BaCuIn₄ (Pmma) was studied in r²SCAN, where its volume equals 26.6 Å³ per atom.
Within r²SCAN, Ti₃Cu₄Sn₄ (Immm) is found to have a volume of 17.6 Å³ per atom.
CsSb₂O₄(PO₄) (C2/m) was studied in r²SCAN, where its volume equals 16.3 Å³ per atom. In the lab, it shows a volume of 15.97 Å³/atom (diffraction).
CoMnPtO₆ (P3̄1c) was studied in r2SCAN+U, where its volume equals 9.4 Å³ per atom.
Within r²SCAN, Ti2RhIrSb2 (Pm) is found to have a volume of 19.1 Å³ per atom.
CsRb₂Cl₃ (Immm) was studied in r2SCAN+rVV10, where its volume equals 37.2 Å³ per atom.
Mn(H₂PO₂)₂ (R3̄) was studied in r²SCAN, where its volume equals 15.0 Å³ per atom.
Within r²SCAN, Pd₅Al₂Ge (Pbam) is found to have a volume of 14.6 Å³ per atom.
ZrNiZnIn (F4̄3m) was studied in r²SCAN, where its volume equals 16.4 Å³ per atom.
Within r²SCAN, SrGa (Cmcm) is found to have a volume of 31.4 Å³ per atom.
Ru2ZrSi (Cmcm) was studied in r²SCAN, where its volume equals 15.1 Å³ per atom.
Within r2SCAN+U, Sr2Co(SeO3)2Cl2 (P21/c) is found to have a volume of 16.4 Å³ per atom.
Within r²SCAN, Sr₂NiIrAl₄ (Amm2) is found to have a volume of 21.5 Å³ per atom.
Ca3Fe2Si4O14 (C2/c) was studied in r2SCAN+U, where its volume equals 11.8 Å³ per atom.
MnZr₆Cl₁₅ (Im3̄m) was studied in r2SCAN+rVV10, where its volume equals 24.1 Å³ per atom.
Within r²SCAN, bradaczekite (NaCu₄(AsO₄)₃) is found to have a volume of 12.1 Å³ per atom. When it is measured, the volume is 12.02 Å³/atom (diffraction).